DFT results

PBEsol predicts that NbCr2Si in Ama2 has a density of 7.253 g/cm³, a mean distance to the nearest neighbour of 2.386 Å, a lattice constant a of 4.688 Å, a lattice constant b of 6.631 Å, a lattice constant c of 6.628 Å and a mean distance from the Cr site to its 14 nearest neighbours of 2.720 Å.
r2SCAN predicts that ordered PtSi0.5Ge1.5 in Pm has a density of 10.20 g/cm³, a mean distance to the nearest neighbour of 2.448 Å, a lattice constant a of 5.732 Å, a lattice constant b of 2.920 Å, a lattice constant c of 6.185 Å and a β of the conventional cell of 90.93 °.
Experiment gives TaPd2 (Immm) a = 2.896, b = 3.79, c = 8.397 Å (diffraction, on the paper's own axes). r2SCAN gives TaPd2 in Immm a density of 14.02 g/cm³, a mean distance to the nearest neighbour of 2.771 Å, a lattice constant a of 2.891 Å, a lattice constant b of 3.821 Å, a lattice constant c of 8.443 Å and a mean distance from the Ta site to its 12 nearest neighbours of 2.801 Å.
r2SCAN gives Ni3AgAu2In6 in R-3 a density of 9.591 g/cm³, a mean distance to the nearest neighbour of 2.623 Å, a lattice constant a of 7.233 Å, a lattice constant c of 15.67 Å, a mean distance from Au to its 8 nearest neighbours of 2.791 Å and a mean distance from Ag to its 8 nearest neighbours of 2.797 Å.
r2SCAN gives Sc2O in P6_3mc a density of 3.765 g/cm³, a mean distance to the nearest neighbour of 2.226 Å, a lattice constant a of 3.218 Å, a lattice constant c of 10.42 Å and a mean distance from the O site to its 6 nearest neighbours of 2.228 Å.
r2SCAN predicts that MoVAl6 in P4/mmm has a density of 4.372 g/cm³, a mean distance to the nearest neighbour of 2.661 Å, a lattice constant a of 3.764 Å, a lattice constant c of 8.280 Å and a mean distance from the Mo site to its 12 nearest neighbours of 2.770 Å.
r2SCAN predicts that NbPtGa in F-43m (+2% [001] uniaxial strain) has a density of 10.80 g/cm³, a mean distance to the nearest neighbour of 2.614 Å, a shortest distance from Ga to its first shell of neighbours of 2.614 Å, a longest distance from Ga to its first shell of neighbours of 2.614 Å and a mean transverse strain of -0.735 %.
r2SCAN predicts that CoNiCd2 in P4/mmm has a density of 9.379 g/cm³, a mean distance to the nearest neighbour of 2.701 Å, a lattice constant a of 2.937 Å, a lattice constant c of 7.030 Å and a mean distance from the Cd site to its 12 nearest neighbours of 2.793 Å.